DFT results

| compound | symmetry | theory | P-wave velocity [km/s] | transverse elastic wave velocity [km/s] | θD [K] | measured |
|---|---|---|---|---|---|---|
| In3La | Pm-3m | rev-vdW-DF2 | 3.50 | 1.95 | 216 | Debye temperature = 170 K (AuCu3 type, calorimetric, fit to heat capacity over 7-300 K) |
| neodymium zirconium oxide | Fd-3m | BEEF-vdW | 6.65 | 3.75 | 512 | Debye temperature = 514 K (pyrochlore, powder, calorimetric, heat capacity) |
| CsCl-type caesium bromide | Pm-3m | revTPSS | 2.36 | 1.39 | 133 | longitudinal speed of sound = 2.478 km/s (CsCl type, single crystal, 298 K, Hill average of single-crystal constants, ultrasonic pulse), transverse speed of sound = 1.393 km/s (CsCl structure, polycrystal, derived from elastic constants and density, VRH average), Debye temperature = 125 K |
| ytterbium hexaboride | Pm-3m | revTPSS | 6.84 | 3.77 | 525 | Debye temperature = 265 K |
| L12 Cu3Au | Pm-3m | vdW-DF3-opt2 | 4.20 | 1.98 | 278 | Debye temperature = 285 K (ordered L1_2, calorimetric) |
| Cu3Ba2O4Cl2 | I4/mmm | rev-vdW-DF2 | 4.22 | 2.19 | 254 | - |
| rhombohedral tetraboron carbide | R-3m | r2SCAN+rVV10 | 14.0 | 8.67 | 1457 | longitudinal speed of sound = 14040 m/s (ceramic, ultrasonic), transverse speed of sound = 8.77 km/s (ceramic, 298 K, hot-pressed, 97% purity, about 99% dense, unstressed, ultrasonic pulse-echo), Debye temperature = 1300 K (rhombohedral) |
| zincblende gallium(III) antimonide | F-43m | revPBE | 3.91 | 2.34 | 245 | longitudinal speed of sound = 4.26 km/s (298 K), transverse speed of sound = 2.52 km/s, Debye temperature = 266 K (zincblende, 300 K) |